Simulation summary

compound  symmetry  case  theory  remark  result  experimental value
Ta2Si  I4/mcm  +2.4% uniaxial strain along [100]  LDA  without LO-TO splitting  ω_max(Γ) 455 cm⁻¹  -
LaZnSi  No. 187  biaxial ε_∥ = +1%, (0001) plane  PBEsol  -  density of states within about 0.2 eV of the Fermi energy 0.868 states/eV per atom; average Fermi velocity 2.855 10⁵ m/s; strain energy 2.470 meV/atom; average in-plane normal stress (+ tensile, − compressive) 1.830 GPa  -
TiRh₃  No. 221  +1.5% [111] uniaxial strain  HSE06  -  volume per atom 13.9 Å³ per atom  unstrained TiRh3 (Pm-3m): volume = 13.96 Å³/atom (diffraction)
wurtzite BP  No. 186  +2% [112̄0] uniaxial strain  PET-OMat-S+D3(BJ) (machine-learned potential)  -  average κ_L at 300 K 379.9 W/mK; 300 K lattice thermal conductivity (LTC) transverse to the c axis 396.8 W/mK; lattice thermal conductivity in the c direction at 300 K 346.0 W/mK; isotropic average of the lattice thermal conductivity tensor at 300 K in the absence of isotopic disorder 414.0 W/mK  unstrained BP (F-43m): thermal conductivity = 490 W/(m K) (295 K, time-domain thermoreflectance), thermal conductivity = 540 W/(m K); unstrained BP (zincblende, F-43m): thermal conductivity = 4.6 W/(cm K), or 460 W/(m K)